DFT results

* cubic FLi [Fm-3m]: GGA-PBEsol calculated least direct gap 9.05 eV [observed: band gap 13.7 eV (single crystal, optical absorption)]
* monoclinic EuKS4Si [P21]: rev-vdW-DF2 formation energy -1.36 eV per atom
* jacobsite (Fe2MnO4): revPBE+D3 (remark: D3 may have made this false) net magnetic moment 0.71 μB per atom [observed: saturation moment per atom 0.714 μB (spinel, 0 K)]
* zinc-blende InSb [F-43m]: HSE static dielectric constant 16.6 [observed: static permittivity 17.7 (cubic)]
* hcp Tb [P63/mmc]: RPBE isotropic shear modulus 23.6 GPa, isotropic Young's modulus 58.1 GPa, isotropic Poisson's ratio 0.234, elastic constant C11 65.2 GPa, elastic constant C12 18.4 GPa, elastic constant C13 21.4 GPa [observed: shear modulus 22.1 GPa (hcp), Young's modulus 58.6 GPa, Poisson's ratio 0.261 (α, 298 K), C11 69.24 GPa (α, close-packed hexagonal, single crystal, 300 K), C12 24.32 GPa (single crystal, 295 K, ultrasonic pulse superposition), C13 21.79 GPa (α, close-packed hexagonal, single crystal, 300 K)]
* Ruddlesden-Popper O4Sr2Ti: vdW-DF-cx volume 13.5 Å³ per atom [observed: volume 13.58 Å³/atom (diffraction)]
* Ba3InS4Cl [I4/mcm]: RPBE volume 30.3 Å³ per atom [observed: volume 27.93 Å³/atom (296 K, diffraction)]
* 2H-MoSe2: RPBE (remark: it relaxed far from the starting structure) static dielectric constant 9.7 [observed: static permittivity 20 (in the basal plane)]
* eulytine-type Bi4Ge3O12: HSE06+D3 volume 15.0 Å³ per atom [observed: volume 15.22 Å³/atom (diffraction)]
* B1 BrNa: OFR2 formation energy -1.64 eV per atom [observed: formation enthalpy -361 kJ/mol, or -1.87 eV/atom (cubic, 298 K)]
* orthorhombic BrCdHgS [Cmmm]: optB88-vdW lattice constant a 9.555 Å, lattice constant b 16.855 Å, lattice constant c 5.534 Å
* CdI2-type TiCl2 [P-3m1]: r2SCAN+rVV10 cohesive energy 4.38 eV per atom
* cubic IK [Fm-3m], geometry from r2SCAN plus rVV10 nonlocal correlation: r2SCANh calculated least direct gap 5.23 eV [observed: band gap 6.34 eV]
* rhombohedral AsSb [R3m]: PBE+D3 lattice constant a 4.063 Å, lattice constant c 10.513 Å [observed: a = 4.066, c = 10.889 Å (single crystal, 295 K, single-crystal X-ray diffraction)]
* hcp Sc [P63/mmc]: r2SCAN+rVV10 elastic constant C33 126 GPa, elastic constant C44 35.9 GPa, elastic constant C66 33.2 GPa [observed: C33 105.1 GPa (α, close-packed hexagonal, single crystal, 300 K), C44 27.5 GPa (single crystal, 300 K), C66 26.8 GPa (hcp, single crystal, 298 K)]
* α-O8W2Zr: SCAN elastic constant C33 152 GPa, elastic constant C44 27.9 GPa, elastic constant C66 27.9 GPa [observed: C44 26.2 GPa (alpha, cubic, single crystal, 300 K, pulse-echo ultrasound)]